We ran HSE06@PBE on hexagonal LuPO$_{4}$ in P6$_{4}$22 and found that its computed min. direct gap is 7.193 eV. Experimentally, LuPO4 (I41/amd) has an optical gap of 8.6 eV (host exciton creation energy).

We ran PBE on hexagonal Hf$_{5}$Ga$_{3}$ in P6$_{3}$/mcm (+2.4% biaxial strain in the (0001) plane) and found that its computed band-gap energy is 0.0 eV.

When trigonal WNbS$_{2}$Se$_{2}$ in P3m1 is calculated with LDA, the density of states N(E) averaged over approximately E$_{F}$ ± 0.2 eV is 0.473 states/eV per atom.

When orthorhombic ordered Mg$_{0.5}$Cd$_{0.5}$ScV in Cmmm (+2.4% biaxial strain in the (001) plane) is calculated with WC (remark: doubtful), the density of states N(E) averaged over approximately E$_{F}$ ± 0.2 eV is 0.600 states/eV per atom.

We ran PET-OMAD-S+D3(BJ) (machine-learned potential) on monoclinic CaCdBr$_{4}$ in P2/m (-3% uniaxial strain along [001]) and found that its V/N is 28 A^3/atom.

We ran PBEsol on trigonal Ag$_{2}$Au$_{7}$Sn$_{3}$ in P3m1 and found that its density of states N(E) averaged over approximately E$_{F}$ ± 0.4 eV is 0.246 states/eV per atom.

We ran PBEsol on rhombohedral ScGa$_{2}$AlO$_{6}$ in R3 and found that its hole effective mass (harmonic mean over directions) is 2.048 m₀.

When SrBaRhO4 in I4mm is calculated with PBEsol, the formation enthalpy is -2.0 eV per atom.

We ran LDA on Pd6SiGe2 in P3 and found that its density of states N(E) averaged over approximately E$_{F}$ ± 0.2 eV is 0.225 states/eV per atom.

We ran PBE on orthorhombic NiCr$_{2}$O$_{4}$ in Imma and found that its V/N is 10 A^3/atom. In experiments on NiCr2O4 (I41/amd), the volume is 10.07 Å³/atom (diffraction).

We ran PBEsol on rock-salt LiF (remark: without LO-TO splitting) and found that its maximum zone-center phonon frequency (no LO-TO splitting) is 306 cm⁻¹. Experimentally, it has a highest zone-centre phonon of 305.2 cm⁻¹.

When orthorhombic Ta$_{2}$VC$_{3}$ in Immm (+1.2% biaxial strain in the (100) plane) is calculated with PET-MAD-S 1.6 (machine-learned potential), the energy difference ΔE with respect to the unstrained lattice is 4.687 meV per atom and the ⟨σ$_{∥}$⟩ (tension positive) is 5.884 GPa.

We ran PBE on orthorhombic Fe$_{2}$Co$_{2}$PdNi$_{3}$ in Pmm2 and found that its total magnetic moment per atom is 1.4 μB per atom.

When rhombohedral NaAuC$_{2}$N$_{2}$ in R-3 (at 2.5 GPa) is calculated with HSE06, the computed band-gap energy is 1.7 eV.

We ran PBE+D3(BJ) on tetragonal SnZnO$_{2}$ in P4mm and found that its formation enthalpy is -1.1 eV per atom.

When tetragonal Sr$_{2}$TiSnO$_{6}$ in I4/m is calculated with PBEsol, the computed band-gap energy is 3.0 eV.